1. orthorhombic ordered In₀.₅Ga₀.₅S₀.₅Te₀.₅ [#31]: PET-MAD-S 1.6 (machine-learned potential) (remark: doubtful: it relaxed to a cell whose proportions differ from the given one's by over 8%) volume 28.8 Å³/atom
2. cubic TaRu₂Cu [#225]: PBEsol elastic Debye temperature 342.2 K
3. D03 Fe₃Ga [#225], pressurized to 4 GPa: r2SCAN density of states within about 0.2 eV of the Fermi level 0.940 states/eV per atom, mean Fermi velocity 2.943 10⁵ m/s, spin polarisation near the Fermi level -64.90 %, largest spin moment on one atom 2.681 μB; vs observed: Fe3Ga (Fm-3m) at ambient pressure: ordered moment 1.5 μB (for Fe, 298 K, site A)
4. Pd2AgCu3 [P4/mmm]: PBEsol volume 13.3 Å³/atom
5. InY2AlN4 [I-4]: PBEsol static dielectric constant 11.9
6. W2AlGaS8 [Cm]: SevenNet-0 (machine-learned potential) transverse speed of sound in a polycrystal 2.464 km/s, elastic Debye temperature 301.8 K
7. trigonal Zn₂LaAs₂ [#164]: PBEsol density of states within about 0.2 eV of the Fermi level 0.367 states/eV per atom, shear modulus (Hill average) 30.32 GPa, Young's modulus (Hill average) 80.35 GPa, elastic constant C11 117.0 GPa, elastic constant C12 46.01 GPa, elastic constant C13 62.06 GPa
8. cubic Ni₄GaGe₃ [#229]: HSE06 lowest optical phonon at the zone centre (negative if imaginary) 61.53 cm⁻¹
9. tetragonal ordered Zr₀.₅Ti₀.₅AgIn [#115]: HSE06 calculated band gap 0.17 eV
10. monoclinic Zr₂VCN [#5]: PBEsol+DMFT calculated band gap 0.00 eV
11. orthorhombic NbTaGe [#69]: MACE-MPA-0 (machine-learned potential) highest zone-centre vibration of the computed cell 252.4 cm⁻¹
12. OsCuAl [P4/nmm]: PBEsol lowest optical phonon at the zone centre (negative if imaginary) 83.53 cm⁻¹
13. rhombohedral ordered Ge₀.₈Sn₀.₂S₀.₂Se₀.₈ [#160], uniaxial strain ∥ [1-100]: +2.25%, transverse dimensions constant: r2SCAN (remark: without LO-TO splitting) highest zone-center phonon frequency 252 cm-1
14. tetragonal LaZr₂Ir₂ [#139]: PET-MAD-S 1.6 (machine-learned potential) shear modulus (Hill average) 18.94 GPa, Young's modulus (Hill average) 53.84 GPa, elastic constant C11 168.0 GPa, elastic constant C12 94.37 GPa, elastic constant C13 85.92 GPa, elastic constant C33 163.2 GPa
15. rhombohedral MgCaSe₂ [#160]: PBEsol bulk modulus 39 GPa
16. Ba2Au3Ga [Pmm2]: r2SCAN volume 28.2 Å³/atom
17. monoclinic Rb₂TlInO₄ [#10]: LDA (remark: doubtful: it includes the strain energy of another functional's geometry) formation energy -1.59 eV/atom
18. orthorhombic ZrZnAlIn [#47]: HSE06 calculated band gap 0.00 eV
19. hexagonal ordered W₀.₅Mo₀.₅S₂ [#187]: N12-SX calculated band gap 1.36 eV; vs observed: W0.5Mo0.5S2 (alloy, P63/mmc): band gap 1.4 eV (photoluminescence at ambient conditions)
20. wurtzite boron monophosphide [#186]: r2SCAN formation energy -0.47 eV/atom; vs observed: BP (F-43m): formation enthalpy -115.5 kJ/mol, or -0.5984 eV/atom (298 K, fluorine combustion calorimetry)
21. rhombohedral ordered Sn₀.₇Si₀.₃ [#160]: HSE06 volume 30.2 Å³/atom
22. Sb [I4/mmm]: r2SCAN (remark: doubtful: it relaxed to a cell whose proportions differ from the given one's by over 8%) volume 27.8 Å³/atom; vs observed: Sb (R-3m): volume 30.20 Å³/atom (diffraction)
23. monoclinic TiReSn₂S₈ [#12], at the lattice parameters of ZrReSn₂S₈: PBEsol density of states within about 0.4 eV of the Fermi level 0.499 states/eV per atom
24. tetragonal Cs₂AuH₅ [#107]: r2SCAN formation energy -0.22 eV/atom